First-principles data

1. Cd2SeS [Cm]: PET-OMAD-S (machine-learned potential) average volume per atom 26.4 A^3/atom
2. HgAs₂O₆ [P3̄1m]: r²SCAN average volume per atom 11.6 A^3/atom; vs experiment: volume = 11.28 Å³/atom (293 K, diffraction)
3. α-ThSi₂: PBEsol average volume per atom 20.0 A^3/atom; vs experiment: volume = 20.35 Å³/atom (diffraction)
4. In2SeS [Cm]: r²SCAN+D4 average volume per atom 28.2 A^3/atom
5. hexagonal Na₃Sb [P6₃/mmc]: r²SCAN average volume per atom 29.1 A^3/atom; vs experiment: volume = 29.48 Å³/atom (diffraction)
6. Pb₂ZrHfO₆ [P4mm]: SevenNet-0 (machine-learned potential) average volume per atom 14.9 A^3/atom
7. rock-salt CaSe: r²SCAN average volume per atom 26.2 A^3/atom
8. Pt₆NiPdSi₈ [Cm]: PBEsol average volume per atom 14.5 A^3/atom
9. LiCoO₂ [P6₃mc]: PET-OMAD-S (machine-learned potential) average volume per atom 8.0 A^3/atom; vs experiment: LiCoO2 (R-3m): volume = 8.04 Å³/atom (298 K, diffraction)
10. SiSn [F-43m]: LDA average volume per atom 25.9 A^3/atom
11. La₂Ni₂In [P4/mbm]: r²SCAN average volume per atom 22.5 A^3/atom
12. GaAl₂P₃ [Imm2]: GFN1-xTB (tight binding) average volume per atom 21.8 A^3/atom